Calculated properties

With PET-OMAD-S (machine-learned potential), we obtain for TiNbMoSi6 (space group P2) (-1.2% biaxial strain in the (001) plane) a cell volume per atom of 13.5 Å³/atom.

With PET-MAD-S 1.6 (machine-learned potential), we obtain for monoclinic InGa5Al2As8 (space group Cm, No. 8) a G_Hill of 38.01 GPa and a Hill-averaged Young's modulus of 95.20 GPa.

Calculations on a sheet of ordered GeS0.5Se0.5 (uniaxial strain of +1% in the sheet plane, transverse to the shortest primitive vector) with LDA yield an ionization energy of 4.48 eV.

Calculations on monoclinic Mn5Fe5B4Si2 (space group Cm, No. 8) with PBEsol yield a theoretical E_g of 0.00 eV.

With revPBE, we obtain for tetragonal Ge2AlTaO6 (space group P4/mmm, No. 123) a cell volume per atom of 11.8 Å³/atom.

When SnO2 (P42/mnm) is measured, the shear modulus is 98 GPa (polycrystal, 293 K), the Young's modulus is 263 GPa (298 K), the C11 is 261.7 GPa (single crystal), the C12 is 177.2 GPa (single crystal), the C13 is 155.5 GPa (cassiterite (rutile structure), 298 K) and the C33 is 449 GPa (single crystal, ultrasonic pulse superposition). Calculations on rutile SnO2 (space group P42/mnm) with rigid-ion Morse (force field) yield a G_Hill of 116.7 GPa, a Hill-averaged Young's modulus of 296.1 GPa, an elastic tensor component C11 of 302.1 GPa, an elastic tensor component C12 of 188.0 GPa, an elastic tensor component C13 of 131.3 GPa and an elastic tensor component C33 of 421.5 GPa.

Calculations on tetragonal ordered W0.75Mo0.25O3 (space group P4/mmm, No. 123) with r2SCAN yield a formation energy of -2.21 eV atom⁻¹.

In the lab, Cd0.2Hg0.8Te (alloy, F-43m) shows a highest zone-centre phonon of 152 cm⁻¹ (film, 300 K, far-infrared reflectivity). Calculations on tetragonal ordered Cd0.2Hg0.8Te (space group I-4m2, No. 119) with Stillinger-Weber (force field) (remark: without LO-TO splitting) yield a maximum zone-center phonon frequency (no LO-TO splitting) of 193 cm⁻¹.

Calculations on SnSiO4 (space group C2/m) (-1% biaxial strain in the (100) plane) with PBEsol yield a d_max from Sn to its first coordination shell of 1.937 Å and an out-of-plane strain normal to (100) of 0.651 %.

Calculations on cotunnite-type strontium dihydride with PBEsol yield a Debye temperature (elastic) of 372.5 K.

Calculations on tetragonal ordered Hf0.25Zr0.75O2 (space group P-4m2, No. 115) ((001)-plane biaxial strain: +3%) with PBEsol yield a cell volume per atom of 11.6 Å³/atom.

Calculations on orthorhombic ordered Ga0.75Al0.25Sb (space group Pmm2, No. 25) (+1.5% [010] uniaxial strain) with PBEsol (remark: doubtful: the gap is so narrow that the bands may be inverted) yield an electron band mass of 0.02 m_0.

With PBE, we obtain for LaY2ScO6 (space group P3m1) a theoretical E_g of 3.50 eV.

Calculations on HfZrMo2N4 (space group Pmm2) with rSCAN yield a density of states within about 0.2 eV of the Fermi energy of 0.255 states/eV per atom.

Calculations on rhombohedral Au3PS3 (space group R3c, No. 161) with AM05 yield an electron band mass of 0.44 m_0.

Calculations on hexagonal Ni4MgGe (space group P-6m2, No. 187) (at p = 10 GPa) with PW91 yield a density of states within about 0.2 eV of the Fermi energy of 0.590 states/eV per atom.